DFT results

scheelite-type ScVO₄, Li substitutional on vanadium, site fraction 1/10
functional: DFT-HSE06
lattice parameter a: 4.868 Å
unit cell dimension c: 10.61 Å
mean distance between the dopant and its 4 nearest neighbours: 1.903 Å
atomic volume change ΔΩ/Ω_0: 0.888 %

Al₄CO₄ in Cmc2₁
functional: DFT-HSE06
lattice parameter a: 5.734 Å
b: 8.552 Å
unit cell dimension c: 9.095 Å
density: 2.740 g/cm^3
average distance from each atom to its closest neighbor: 1.799 Å
average distance from O to its 3 nearest neighbors: 1.809 Å
lab value: a = 5.76, b = 8.537, c = 9.121 Å (diffraction, on the paper's own axes)

Sn₅Se₅S in C2/m
functional: DFT-r2SCAN
lattice parameter a: 13.04 Å
b: 5.809 Å
unit cell dimension c: 8.269 Å
density: 5.712 g/cm^3
average distance from each atom to its closest neighbor: 2.845 Å
∠(a, c) of the conventional cell: 108.7 degrees

InSiS3, sheet
functional: DFT-r2SCAN
lattice parameter a: 3.536 Å
b: 11.86 Å
geometric thickness (center to center of the outermost atoms): 8.690 Å

Pt₄SSe₇ in P3m1
functional: r2SCAN+D3(BJ)
lattice parameter a: 3.705 Å
unit cell dimension c: 20.94 Å

La2SiO5 in P21/c, Sc substituting for La (8-fold site), 1 in 8
functional: DFT-HSE06
lattice parameter a: 9.067 Å
b: 7.645 Å
unit cell dimension c: 6.925 Å
atomic volume change ΔΩ/Ω_0: -3.377 %

Ag₂GeS₃ in Cc
functional: DFT-r2SCAN
lattice parameter a: 6.739 Å
b: 12.37 Å
unit cell dimension c: 6.637 Å
density: 4.788 g/cm^3
average distance from each atom to its closest neighbor: 2.309 Å
∠(a, c) of the conventional cell: 105.4 degrees
lab value: Ag2GeS3 (orthorhombic, Cmc21): density = 4.82 g/cm³ (experimental)

Y5HfP6 in C2/m, S substituting for P (site 1 of 2), 1 in 18
functional: DFT-r2SCAN
lattice parameter a: 6.847 Å
b: 11.84 Å
unit cell dimension c: 6.850 Å
mean distance between the dopant and its 6 nearest neighbours: 2.840 Å
atomic volume change ΔΩ/Ω_0: -0.353 %

BaY₂S₃ in P3̄m1
functional: DFT-r2SCAN
lattice parameter a: 4.032 Å
unit cell dimension c: 10.31 Å

BaPdInSn₂, thin film exposing the (100) face, ≈10-Å-thick layer, indices in the ordered crystal's lattice basis
functional: DFT-PBEsol
lattice parameter a: 4.846 Å
b: 11.24 Å
average distance from each atom to its closest neighbor: 2.831 Å
geometric thickness (center to center of the outermost atoms): 7.510 Å

RbYbO2 in R-3m, F substituting for O, 1 in 14
functional: DFT-r2SCAN
lattice parameter a: 3.445 Å
unit cell dimension c: 19.41 Å
mean distance between the dopant and its 3 nearest neighbours: 2.483 Å
atomic volume change ΔΩ/Ω_0: 1.049 %

BaPtAl₂ in R3m
functional: DFT-r2SCAN
lattice parameter a: 4.383 Å
unit cell dimension c: 18.39 Å

Co2NiGa3 in P4/mmm
functional: DFT-r2SCAN
lattice parameter a: 2.773 Å
unit cell dimension c: 9.103 Å

CdHg₃SeTe₃ in Amm2, Bi substitutional on Hg (next to 1 Se and 3 Te), site fraction 1/12
functional: DFT-r2SCAN
lattice parameter a: 4.583 Å
b: 9.256 Å
unit cell dimension c: 13.06 Å
mean distance between the dopant and its 4 nearest neighbours: 2.999 Å
atomic volume change ΔΩ/Ω_0: 2.251 %

W₃MoS₄Se₂Te₂ in P3m1
functional: r2SCAN+D3(BJ)
lattice parameter a: 3.283 Å
unit cell dimension c: 26.02 Å

Sr₂Sn₃O₈ in C2/m, Br substitutional on O (site 2 of 3), site fraction 1/16
functional: DFT-r2SCAN
lattice parameter a: 12.30 Å
b: 6.662 Å
unit cell dimension c: 5.430 Å
mean distance between the dopant and its 2 nearest neighbours: 2.743 Å
atomic volume change ΔΩ/Ω_0: 5.601 %